Na5AuCl4 [I4/mmm] | DFT-HSE06 | computed band gap: 2.31 eV
ordered Mg₀.₅Hg₀.₅Br₂ [R3̄m] | DFT-HSE06 | computed band gap: 3.24 eV
BiOF [Pbcm] | DFT-HSE06 | computed band gap: 4.41 eV; vs measured: BiOF (P4/nmm): band gap 3.64 eV (optical gap)
filled skutterudite Ru₄ThP₁₂ | DFT-HSE06 | computed band gap: 0.38 eV
VNiO₄ [Cm] | DFT-HSE06 | computed band gap: 1.60 eV
Ca8MgGa2 [Immm] | DFT-r2SCAN | computed band gap: 0.00 eV
TaMgBa₂O₆ [Fm3̄m] | DFT-HSE06 | computed band gap: 0.00 eV
RhNiBiO₆ [P4₂nm] | DFT-HSE06 | computed band gap: 1.11 eV
NpCrK₂Te₄ [P2/m] | DFT-HSE06 | computed band gap: 0.54 eV
Ni₄Cu₃BiO₁₂ [Im3̄] | DFT-HSE06 | computed band gap: 0.00 eV
MnLaSrO₄ [I4mm] | DFT-HSE06 | computed band gap: 0.00 eV
Cu₃DyBa₂O₇ [Pmmm] | DFT-r2SCAN (remark: 4f levels left out) | computed band gap: 0.00 eV
FeCa₂AsO₆ [P4mm] | DFT-HSE06 | computed band gap: 3.90 eV
C₁₅H₁₂F₂N₄O [P1̄] | r2SCAN+rVV10 | computed band gap: 2.72 eV
La2Ni3Ga [Fmmm] | DFT-r2SCAN | computed band gap: 0.00 eV
phase II PCl₅ | r2SCAN+rVV10 | computed band gap: 2.17 eV